NaCl-type AgF
functional: r²SCAN
density: 7.07 g/cm³
energy above competing phases: 9 meV/atom
cohesive energy: 3.01 eV/atom
observed: density = 7.076 g/cm³ (rock salt (B1)), cohesive energy = 135.5 kcal/mol (NaCl type)

As2 Be1 Fe1 Rb1 in Cmme
functional: r2SCAN+rVV10
largest atomic moment: 3.00 μB
magnetisation: 0.00 T
lead of parallel spins over the best other order: -334.8 meV per magnetic atom

double perovskite Cs2LiLuCl6
functional: r2SCAN+rVV10
density: 4.01 g/cm³
energy above competing phases: -27 meV/atom
cohesive energy: 4.08 eV/atom

H6 Ra1 V2 in Fd-3m
functional: r²SCAN
volume: 11.2 Å³/atom

Cu3HgF8 in C2/m
functional: r²SCAN
net moment: 0.00 μB/atom

BiAs in Fm-3m
functional: GGA-PBE
density: 8.59 g/cm³
energy above competing phases: 47 meV/atom
cohesive energy: 2.73 eV/atom
states at Fermi level: 0.071 per eV per atom

LiNiO2 in I41/a, u: 9.8, double counting: following, kelvin: 600
functional: PBEsol+DMFT at 600 K with U = 9.8 eV, paramagnetic
paramagnet's gap by DMFT: 0.3 eV
paramagnet's largest lasting local moment along one axis by DMFT: 1.0 μB
largest instantaneous local moment along one axis by DMFT: 1.37 μB
observed: LiNiO2 (R-3m): band gap = 0.4 eV (powder)

Co4 In2 Nb1 Ta1 in R-3m
functional: r²SCAN
volume: 14.4 Å³/atom

Cl3 Cr1 K4 Se2 in R-3m, compare: mixture
functional: PBEsol against the same mixture
energy in PBEsol above the mixture of its competing phases: 48 meV per atom

N5 Ta3 Zr7 in Amm2
functional: r²SCAN
energy of formation: -1.24 eV/atom

Mn2 O3 in Iba2
functional: r2SCAN+rVV10
largest atomic moment: 3.11 μB
magnetisation: 0.00 T
lead of parallel spins over the best other order: -79 meV per magnetic atom
observed: Mn2 O3 (Pbca): ordered moment = 3.3 μB (for Mn, 2 K, neutron powder diffraction)

marcasite FeS2 in Pnnm
functional: GGA-PBE
bulk modulus: 150 GPa
observed: bulk modulus = 146.5 GPa (marcasite, 298 K, DAC XRD compression)

Ba2 Cd1 O6 Re1 in Fm-3m
functional: r²SCAN
density: 7.66 g/cm³
energy above competing phases: -15 meV/atom
cohesive energy: 5.31 eV/atom

Cu2Hg2S3 in C2
functional: r²SCAN
energy of formation: -0.20 eV/atom

O4 Tl4 Zr1 in I-4
functional: r2SCAN+rVV10
net moment: 0.00 μB/atom

Hg2Pd3TiSe6 in P-3m1
functional: r²SCAN
net moment: 0.00 μB/atom